Task: estimate the DFT-LDA result for Rb2TaBr6 (space group Fm-3m).
Answer: average DOS within approximately ±0.2 eV of the Fermi level 0.777 states/eV per atom

Q: What does hybrid DFT (HSE06) give for AgAsSeS (space group R3m, #160)?
A: The D_calc is 6.040 g/cm^3, the mean nearest-neighbor separation is 2.656 angstrom, the a-axis lattice constant is 3.792 angstrom, the c-axis length is 19.46 angstrom and the average distance from the As site to its 6 nearest neighbors is 2.643 angstrom.

Task: estimate the r²SCAN+D3(BJ) result for Xe (space group Im-3m, #229).
Answer: ΔE vs. FCC 7.91 meV per atom

Q: What does PET-OMat-S (machine-learned potential) give for NiAu5Sb (space group P4/mmm, #123)?
A: The lowest zone-center optical phonon frequency (negative if imaginary) is 40.79 cm⁻¹.

Q: What does PBEsol+DMFT give for ScHf2Fe9 (space group R-3m) (-4.5% uniaxial strain along [0001])?
A: The maximum PM-phase persistent d-shell moment is 1.137 Bohr magnetons, the largest instantaneous d-electron local moment is 2.043 Bohr magnetons and the quasiparticle mass enhancement 1/Z is 2.205.

Task: estimate the DFT-LDA result for Sn2Pb3MgSe6 (space group P3m1, #156) (uniaxially strained by -2% along [11-20]).
Answer: calculated energy band gap 0.00 eV

Q: What does DFT (r2SCAN) give for Au4PtSr (space group P-6m2, #187) (lattice parameters set to SrPtCu4 values)?
A: The calculated energy band gap is 0.00 eV.

Experimentally, InBr (Cmcm) has a smallest direct gap of 2.33 eV (2 K, polarised reflection).
Q: What does GW (G0W0 from PBE) give for InBr (space group Cmcm)?
A: The calculated smallest direct gap is 1.694 eV.